First-principles data

Formula & Space group & System & Method & Result & expt. \\
\hline
K$_2$SrMgSb$_2$ & Pmc2$_1$ & - & HSEsol & ΔE$_f$ -0.81 eV/atom & - \\
MnSO$_4$ & Fdd2 & - & r2SCAN+U & net magnetic moment μ 0.00 μB/atom & - \\
CoSbS & P2$_1$3 & - & r2SCAN+rVV10 & cell volume per atom 16.3 Å^3/atom & CoSbS (Pmn21): volume 17.15 Å³/atom (diffraction) \\
PdSnF$_8$ & Imm2 & compare: mixture & RPBE against the same mixture & RPBE reaction energy for formation from the competing phases 42 meV/atom & - \\
NiIBr & P63mc & - & HSE06 hybrid DFT & calculated energy band gap 2.39 eV & - \\
FeRuO$_3$F$_2$ & Amm2 & - & r2SCAN meta-GGA & mass per unit volume 4.46 g/cm^3; E$_{hull}$ (compound itself excluded from the hull) 121 meV/atom; atomization energy per atom 4.64 eV/atom; N(E$_F$) 0.22 per eV per atom & - \\
NaGeBr$_3$ & Cmc2$_1$ & - & r2SCAN+rVV10 & cell volume per atom 27.6 Å^3/atom & - \\
RaThBr$_6$ & R$\bar{3}$ & - & DD-r2SCANH with spin-orbit coupling & calculated energy band gap 6.00 eV & - \\
MnPd2F6 & Cmmm & - & r2SCAN+U & calculated energy band gap 1.27 eV & - \\
CoAsS & P213 & - & r2SCAN meta-GGA & mass per unit volume 6.41 g/cm^3; E$_{hull}$ (compound itself excluded from the hull) 12 meV/atom; atomization energy per atom 3.99 eV/atom & density 6.275 g/cm³ (cobaltite, NiSbS type, 298 K, X-ray diffraction) \\
Rb2MgGe4 & F-43m & - & r2SCAN meta-GGA & calculated energy band gap 1.26 eV & - \\
Y$_2$PtSi$_2$ & P6$_3$/mmc & - & r2SCAN meta-GGA & mass per unit volume 6.72 g/cm^3; E$_{hull}$ (compound itself excluded from the hull) 166 meV/atom; atomization energy per atom 5.62 eV/atom; N(E$_F$) 0.42 per eV per atom & - \\